Simulation summary

formula & space group & system & functional & remark & average volume per atom [A^3/atom] & measured \\
\hline
Zn5Se4Te & C2/m & - & PBEsol & - & 19.3 & - \\
tetragonal BaGa3Sn & I4mm & - & HISS & - & 24.7 & - \\
Ag2GeS3 & Cmc21 & - & PBEsol & - & 21.6 & volume 22.06 Å³/atom (diffraction) \\
Ni3Si & Pm-3m & -1% uniaxial strain along [110] & r2SCAN-L & - & 10.5 & - \\
tetragonal ZrNbSn2Sb2 & P4mm & - & PBEsol & - & 22.3 & - \\
WOBr4 & P1 & - & r2SCAN+rVV10 & - & 26.2 & - \\
HgSb2S4 & C2/m & - & PET-OMat-S+D3(BJ) (machine-learned potential) & - & 24.2 & - \\
cubic Au7Si & Fm-3m & - & WC & - & 17.2 & - \\
BaSrCa2P2O & I4mm & +1% uniaxial strain along [001] & HISS & - & 24.6 & - \\
monoclinic Ag2HgGeSe3Te & Cm & - & r2SCAN & - & 27.8 & - \\
monoclinic MgIn2GeN4 & Pm & - & mBEEF & - & 13.8 & - \\
monoclinic Sn7Ge6PbSi2 & Pm & - & HISS & - & 28.0 & - \\
RuCoNiAl3 & P4mm & - & PBEsol & - & 12.1 & - \\
monoclinic Cu3Al5 & P2/m & - & r2SCAN & - & 14.0 & - \\
monoclinic CsRbAuF6 & Cm & (010) in-plane biaxial strain of +3% & PBEsol & - & 18.9 & - \\
tetragonal Y2ScCu3 & P4/mmm & - & PBEsol & - & 18.8 & - \\
cubic RuCuGa2 & Fm-3m & - & PBEsol & - & 13.2 & - \\
monoclinic BaWO4 & P2_1/m & - & PBEsol & - & 14.5 & - \\
monoclinic ZrPt2Se5Te & Cm & - & HSE06+D3(BJ) & - & 22.4 & - \\
cubic Fr2MoCuI6 & Fm-3m & - & r2SCAN & not the ground state & 38.4 & - \\
monoclinic Pb3SnSe4 & C2/m & - & PBEsol & - & 27.8 & - \\
cubic MoPt3 & Pm-3m & - & PET-OMat-S (machine-learned potential) & - & 15.6 & - \\
cubic LiMoOsAl & F-43m & (001) in-plane biaxial strain of +2.4% & HSE06 & - & 13.9 & - \\
rhombohedral ZnSc4P4S & R3m & - & HSE06 & - & 24.9 & - \\
orthorhombic Sb2O5 & Fdd2 & (001) in-plane biaxial strain of +2% & PBEsol & doubtful: two programs disagree under PBEsol & 14.1 & unstrained Sb2O5 (C2/c): volume 11.37 Å³/atom (diffraction) \\
trigonal Bi2STeCl2 & P3m1 & +1% axial strain in the [0001] direction & LDA & - & 28.7 & - \\
CuF3 & R-3c & - & LDA & - & 10.8 & - \\
trigonal CoCuSn2 & P-3m1 & - & r2SCAN & - & 17.6 & - \\
NbW2RuN4 & P3m1 & - & r2SCAN & - & 10.3 & - \\
HfTi2Ru3 & P4/mmm & - & r2SCAN & - & 15.2 & - \\
rhombohedral Rb3K2AgBiSb & R3m & - & r2SCAN & - & 40.3 & - \\
hexagonal SrHgO2 & P6_3/mmc & - & PBEsol & - & 19.9 & SrHgO2 (P3221): volume 20.14 Å³/atom (diffraction) \\